Computed values

## YCeO2S [P3m1]
r²SCAN results
V/N: 18 Å³/atom

## PdMnBa2O6 [R-3m]
r2SCAN+U results
V/N: 13 Å³/atom

## HfCr2CaO6 [R3]
r2SCAN+U results
V/N: 11 Å³/atom

## ZnGdCsTeSe2 [Cmcm]
r2SCAN+rVV10 results
V/N: 33 Å³/atom

## Pt4Sr2GeAs3 [P-4m2]
r²SCAN results
V/N: 20 Å³/atom

## CsPuSnTe3 [P21/m]
r2SCAN+rVV10 results
V/N: 41 Å³/atom

## Na3Al2As3 [Cmcm]
r²SCAN results
V/N: 23 Å³/atom

## Ru2Sb2O7 [Fd-3m]
r²SCAN results
V/N: 12 Å³/atom

## Mg14ZrMn [Amm2]
r²SCAN results
V/N: 22 Å³/atom

## Co3NiCs2F12 [C2/m]
r2SCAN+U results
V/N: 15 Å³/atom

## UNa2TeO7 [Ama2]
r²SCAN results
V/N: 13 Å³/atom

## ordered Zr3In0.75Ga0.25 [P4/mmm]
r²SCAN results
V/N: 22 Å³/atom

## Zn2La3Ge4 [C2/m]
r²SCAN results
V/N: 23 Å³/atom

## Y3Sc [Pmmn]
r²SCAN results
V/N: 31 Å³/atom

## C18H48Ge5 [R3]
r2SCAN+rVV10 results
V/N: 9 Å³/atom

## Ga2CuRhLa [I-4m2]
r²SCAN results
V/N: 19 Å³/atom

## Ca3BCNBr2 [Pnma]
r²SCAN results
V/N: 20 Å³/atom

## C4H4CuN2O4Re [P2_1/c]
r2SCAN+rVV10 results
V/N: 12 Å³/atom
expt.: volume = 12.24 Å³/atom (193 K, diffraction)

## In2Ag [Cmmm]
r²SCAN results
V/N: 22 Å³/atom
expt.: In2Ag (I4/mcm): volume = 22.17 Å³/atom (diffraction)

## Hf2AsPS2 [Imm2]
r²SCAN results
V/N: 18 Å³/atom

## Y4GeSb2Se [P2/m]
r2SCAN+rVV10 results
V/N: 27 Å³/atom

## ZnHo [Pm-3m]
r²SCAN results
V/N: 22 Å³/atom
expt.: volume = 22.33 Å³/atom (diffraction)

## HfBa2SeS3 [Immm]
r2SCAN+rVV10 results
V/N: 28 Å³/atom

## Rh2PdSb [I4/mmm]
r²SCAN results
V/N: 15 Å³/atom